DFT results

We ran r²SCAN+D4 on hexagonal NaAgF2 [P63/mmc, No. 194] (remark: without LO-TO splitting) and found that its highest optical phonon frequency at Γ is 405 1/cm. We ran r²SCAN+D3(BJ)-ATM+SOC on LaPtIn3 [I4mm] (-2% biaxial strain in the (001) plane) and found that its density of states within about 0.2 eV of the Fermi energy is 0.423 states/eV per atom, its ΔE vs. the undeformed cell is 1.456 meV/atom and its avg. in-plane stress (+ = tension) is -0.921 GPa. When rhombohedral AlPd3 [R-3m, No. 166] is calculated with DFT (r2SCAN), the cell volume per atom is 14.5 A^3/atom. When CuCd2AlS4 [I-4] is calculated with r²SCAN+D4, the hole effective mass (harmonic mean over directions) is 0.627 m0. We ran DFT (r2SCAN) on tetragonal MnCo2Al3 [P4/mmm, No. 123] (remark: doubtful) and found that its elastic tensor component C13 is 84.85 GPa, its elastic tensor component C33 is 211.1 GPa, its elastic tensor component C44 is 144.8 GPa, its highest spin magnetic moment among all atomic sites is 2.852 Bohr magnetons, its Poisson's ratio (Voigt–Reuss–Hill average) is 0.178 and its polycrystalline longitudinal elastic wave velocity v_l is 6.695 km/s. When cubic Ba2CdSbO6 [Fm-3m, No. 225] is calculated with DFT (PBEsol), the cell volume per atom is 14.6 A^3/atom. When rhombohedral Ba2NF [R-3m, No. 166] is calculated with GW (G₀W₀@PBE), the theoretical minimum direct band gap is 1.879 eV. We ran DFT (r2SCAN) on orthorhombic GaAl3PAs3 [Amm2, No. 38] ((001) biaxial strain, ε = +1.5%) and found that its lowest optical phonon frequency at Γ (imaginary shown as negative) is 72.39 1/cm, its average κ_L at 300 K is 44.84 W/(m·K) and its directionally averaged lattice thermal conductivity at 300 K without isotope scattering is 45.58 W/(m·K). When tetragonal La4Sc [I4/m, No. 87] is calculated with DFT (PBEsol) (remark: doubtful), the phonon-limited in-plane resistivity ρ_ab at 300 K is 130.1 micro-ohm cm, the phonon-limited electrical resistivity ρ_c at 300 K is 100.2 micro-ohm cm, the λ_e-ph is 1.326 and the conduction-electron mean free path at 300 K is 1.190 nm. We ran LAK on tetragonal CuIn2PS2 [I-4m2, No. 119] and found that its hole effective mass (harmonic mean over directions) is 0.393 m0. When Cs3RbNi2O4 [Amm2] is calculated with hybrid DFT (HSE06), the cell volume per atom is 26.1 A^3/atom. When ZrAgIn [F-43m] is calculated with hybrid DFT (HSE06), the VRH shear modulus G is 45.85 GPa, the VRH Young's modulus is 119.2 GPa, the elastic tensor component C11 is 146.2 GPa, the elastic tensor component C12 is 75.45 GPa, the elastic tensor component C44 is 54.55 GPa and the Poisson's ratio (Voigt–Reuss–Hill average) is 0.299. When La2AgZn3 [Cm] is calculated with hybrid DFT (HSE06), the density of states within about 0.2 eV of the Fermi energy is 0.737 states/eV per atom. We ran OFR2 on Ag4SrPbO4 [C2] and found that its hole effective mass (harmonic mean over directions) is 1.342 m0. When tetragonal BeCu2GeTe4 [I-4, No. 82] is calculated with DFT (PBEsol), the cell volume per atom is 25.0 A^3/atom. When monoclinic Cd4SSe3 [Pm, No. 6] ((001) biaxial strain, ε = -0.8%) is calculated with hybrid DFT (HSE06) (remark: without LO-TO splitting), the highest optical phonon frequency at Γ is 263 1/cm. We ran PET-MAD-S 1.6 (machine-learned potential) on rhombohedral zinc germanium nitride [R3m, No. 160] and found that its lowest optical phonon frequency at Γ (imaginary shown as negative) is 133.0 1/cm, its average κ_L at 300 K is 55.19 W/(m·K), its phonon thermal conductivity κ_ph in the plane normal to c at 300 K is 58.97 W/(m·K), its c-axis component of the lattice thermal conductivity tensor at 300 K is 47.63 W/(m·K) and its directionally averaged lattice thermal conductivity at 300 K without isotope scattering is 64.23 W/(m·K). When 2H-tantalum disulfide ([1-100] axis strained uniaxially by +3%) is calculated with rev-vdW-DF2 (remark: without LO-TO splitting), the highest optical phonon frequency at Γ is 393 1/cm. As measured, unstrained TaS2 (2H, P63/mmc) has a highest zone-centre phonon of 400 cm⁻¹ (Raman spectroscopy). When cubic Sr2AlVO6 [Fm-3m, No. 225] is calculated with N12, the hole effective mass (harmonic mean over directions) is 1.133 m0, the VRH shear modulus G is 118.9 GPa, the VRH Young's modulus is 294.3 GPa, the elastic tensor component C11 is 308.2 GPa and the elastic tensor component C12 is 126.7 GPa. We ran DFT (r2SCAN) on hexagonal Sc2CS [P63/mmc, No. 194] and found that its formation energy from the elements is -1.60 eV/atom. We ran DFT (PBEsol) on GdAsO4 [I41/amd] (+3.38% shear strain between [110] and [001]) and found that its average nearest-neighbor distance ⟨d_NN⟩ is 1.801 Å, its shortest center-to-vertex distance in the Gd coordination polyhedron is 2.312 Å and its maximum first-shell bond length around gadolinium is 2.446 Å. We ran DFT (PBEsol) on rhombohedral Y2Sc3AgSe8 [R3m, No. 160] and found that its hole effective mass (harmonic mean over directions) is 0.641 m0, its VRH shear modulus G is 12.95 GPa, its VRH Young's modulus is 36.27 GPa, its elastic tensor component C11 is 78.98 GPa and its elastic tensor component C12 is 48.03 GPa. We ran GFN1-xTB (tight binding) on tetragonal Al4NPAs2 [I-4, No. 82] and found that its lowest optical phonon frequency at Γ (imaginary shown as negative) is 83.31 1/cm. We ran HSE12s on WMoRu [P4/nmm] (on the lattice of NbMoRu) and found that its density of states within about 0.2 eV of the Fermi energy is 0.432 states/eV per atom.